DFT results

TiPdSi (space group F-43m)
functional: rev-vdW-DF2
E_form: -0.64 eV/atom

B1 strontium sulfide, +3.6% strain along [111], no Poisson relaxation
functional: PBEsol
calculated minimum vertical band gap: 2.769 eV
experimental value: unstrained SrS (NaCl type, Fm-3m): smallest direct gap 4.83 eV (single crystal, 2 K, direct gap at X point)

RbLiO (space group P4/nmm)
functional: PET-OMAD-S (machine-learned potential)
remark: doubtful: it relaxed to a cell whose proportions differ from the given one's by over 8%
C11: 67.38 GPa
C12: 1.51 GPa
C13: -0.23 GPa
C33: -0.43 GPa
C44: 0.05 GPa

Al3NAs2 (space group I-4m2)
functional: PET-OMAD-S (machine-learned potential)
E_form: -0.50 eV/atom

δ-AuSn (space group P63/mmc), +2% (11-20) biaxial strain
functional: PBEsol
bulk resistivity at room temperature: 11.1 μΩ·cm
experimental value: unstrained AuSn (P63/mmc): resistivity 8 μΩ cm (298 K)

LiBeSb (space group P4/nmm)
functional: PBEsol
remark: doubtful
electron effective mass m*: 0.65 m₀

RuCuAl2 (space group P4/mmm)
functional: PBEsol
compression modulus: 172 GPa

calcite-type gallium borate
functional: HSE06@PBE
calculated Eg: 6.04 eV

tetragonal yttrium dicarbide
functional: r²SCAN
V/N: 13.9 Å³ per atom
experimental value: volume 13.95 Å³/atom (diffraction)

defect chalcopyrite cadmium gallium telluride (space group I-4)
functional: PET-OMAD-S (machine-learned potential)
remark: without LO-TO splitting
highest-frequency Γ mode without LO–TO splitting: 216 cm^-1
experimental value: highest zone-centre phonon 234 cm⁻¹ (Raman scattering)

tetragonal silver indium sulfide
functional: PBEsol
density ρ: 4.992 g cm⁻³
mean nearest-neighbor separation: 2.486 Å
length of lattice vector a: 5.801 Å
lattice parameter c: 11.34 Å
average of the 4 shortest interatomic distances from the S site: 2.493 Å
experimental value: density 5 g/cm³ (chalcopyrite, X-ray), a = 5.828, c = 11.19 Å (chalcopyrite, L.T., 298 K)

antifluorite Rb2Se (space group Fm-3m)
functional: WC
V/N: 42.5 Å³ per atom
experimental value: volume 42.97 Å³/atom (diffraction)

Li2SiO3 (space group Cmc21)
functional: PBE
V/N: 10.1 Å³ per atom
experimental value: volume 9.83 Å³/atom (298 K, diffraction)

IrRhAg2 (space group P3m1)
functional: PET-OMat-S (machine-learned potential)
E_form: 0.16 eV/atom

YGaN2 (space group P3m1), -1.5% (11-20) biaxial strain
functional: LDA
electron effective mass m*: 0.15 m₀

C15 TaV2, +3% (001) biaxial strain
functional: PBEsol
density ρ: 10.47 g cm⁻³
mean nearest-neighbor separation: 2.610 Å
distance from vanadium to the closest atom in its first coordination shell: 2.488 Å
maximum first-shell bond length around vanadium: 2.568 Å
ε⊥ (normal to the (001) plane): -3.534 %